Calculated properties

InGaSb2 (R-3m) | LAK | volume: 28 Å³ per atom
tetragonal Ag2Sc6TiV3 (I4mm, No. 107) | r2SCAN meta-GGA (remark: not the ground state; doubtful) | volume: 20 Å³ per atom
trigonal AlAs6BGa4 (P3m1, No. 156) | SCAN | volume: 21 Å³ per atom
orthorhombic Ba2BiKO5 (Immm, No. 71), -0.5% (010) biaxial strain | SG4 | volume: 19 Å³ per atom
rhombohedral CrSb2Se6 (R3, No. 146) | r2SCAN+rVV10 | volume: 26 Å³ per atom
coesite (SiO2) (C2/c), +1% biaxial strain in the (100) plane | r2SCAN meta-GGA | volume: 12 Å³ per atom [measured: unstrained SiO2 (C2/c): volume = 11.45 Å³/atom (diffraction)]
monoclinic Bi2O6RuTi (C2/m, No. 12), at 4 GPa | PET-OMat-S (machine-learned potential) | volume: 12 Å³ per atom
MgAgAs-type ErPtSb | r2SCAN meta-GGA | volume: 23 Å³ per atom
tetragonal C6H8FNS2 (P4_1, No. 76) | r2SCAN+D3(BJ)-ATM | volume: 10 Å³ per atom
InSc4N5 (I4/m) | r2SCAN meta-GGA | volume: 12 Å³ per atom
rhombohedral CSi8Sn (R3m, No. 160), ε_[11-20] = -1.6%, uniaxial | PET-OMat-S (machine-learned potential) | volume: 19 Å³ per atom
monoclinic Cl2H4MnO2 (C2/m, No. 12), ε_[001] = -1.5%, uniaxial | GGA-PBEsol (remark: not the ground state) | volume: 13 Å³ per atom [measured: unstrained Cl2H4MnO2 (C2/m): volume = 13.22 Å³/atom (diffraction)]